With DFT (PBEsol), we obtain for TlLuTe₂ (P6₃/mmc) a G_H of 21.22 GPa, a Hill Young's modulus E_H of 53.34 GPa, an elastic stiffness constant C11 of 58.43 GPa, an elastic stiffness constant C12 of 21.68 GPa and an elastic stiffness constant C13 of 25.53 GPa.

With HSE06 hybrid DFT, we obtain for Y₄Co₄InGa (C2) (FM state) a mean density of states in a window of roughly ±0.2 eV centred on E_F of 0.420 states/eV per atom, a spin polarisation near the Fermi level of -18.60 % and a highest spin moment of any atom of 1.935 μB.

With SevenNet-0+D3(BJ) (machine-learned potential), we obtain for C5H7N3O3 (P21/c) (at 6 GPa) a V/N of 7.4 Å3/atom. Experiment gives C5H7N3O3 (P21/c) at ambient pressure a volume of 9.51 Å³/atom (120 K, diffraction).

With PBEsol+SOC, we obtain for MnGa₂SbO₈ (Cmmm) a calculated energy gap of 0.00 eV.